Calculated properties

Q: What does DFT-HSE06 give for Y2MnPd4As3 (space group P-4m2)?
A: The computed bandgap is 0.0 eV.

Task: estimate the DFT-HSE06 result for ScHfCoNi (space group F-43m) (+3.38% shear strain between [001] and [110]).
Answer: computed bandgap 0.0 eV

Task: estimate the r2SCAN+rVV10 result for orthorhombic Ti2SnMoS8 (space group Pmm2).
Answer: volume 20 Å³ per atom

Q: What does DFT-HSE06 give for ScPt2Hg (space group P4/mmm)?
A: The DOS within ~0.2 eV of EF is 0.330 states/eV per atom and the average band velocity magnitude at EF is 7.337 10⁵ m/s.

Q: What does BEEF-vdW give for monoclinic Tl4Sb3PS4 (space group Cm)?
A: The DOS within ~0.4 eV of EF is 0.181 states/eV per atom.

Q: What does DFT-PBEsol give for tetragonal CdMg4O5 (space group I4/mmm)?
A: The E_form is -2.4 eV/atom.

Q: What does DFT (LDA) give for orthorhombic Pt5Ni (space group Cmmm)?
A: The DOS within ~0.2 eV of EF is 1.746 states/eV per atom, the spin polarization P close to the Fermi level is -25.90 % and the highest spin magnetic moment among all atomic sites is 0.626 μ_B.

Q: What does PBEsol+SOC give for hcp tantalum?
A: The DOS within ~0.2 eV of EF is 1.328 states/eV per atom and the average band velocity magnitude at EF is 4.640 10⁵ m/s.

Q: What does DFT-r2SCAN give for rhombohedral CoCr2SnO6 (space group R3) (same cell size and shape as MnCr2SnO6)?
A: The magnetic moment is 0.3 μ_B/atom.

Q: What does HSE06+D3 give for SeF6 (space group Im-3m) (at 6 GPa)?
A: The electron band mass is 0.72 m₀.

Task: estimate the HSEsol result for WRu2Zn (space group Fm-3m).
Answer: VRH Poisson's ratio 0.293, isotropic aggregate VP 6.064 km s⁻¹, shear sound speed (polycrystalline) 3.282 km s⁻¹ and ΘD (elastic) 456.5 K

Q: What does DFT-PBEsol give for InAl3P3Sb (space group Pmm2) (remark: doubtful)?
A: The electron band mass is 0.30 m₀.

Task: estimate the DFT-HSE06 result for Si3TeO8 (space group C2).
Answer: electron band mass 1.41 m₀

Task: estimate the GW (G0W0 from r2SCAN) result for rhombohedral LiN3 (lithium azide) (space group R-3m).
Answer: computed minimum direct energy gap 7.841 eV

Q: What does DFT (LDA) give for monoclinic SnS (tin monosulfide) (space group P21/m)?
A: The volume is 22 Å³ per atom.
As measured, SnS (Pnma) has a volume of 24.31 Å³/atom (diffraction).

Q: What does SOGGA11 give for monoclinic Au8Zn2Mg (space group C2/m)?
A: The volume is 17 Å³ per atom.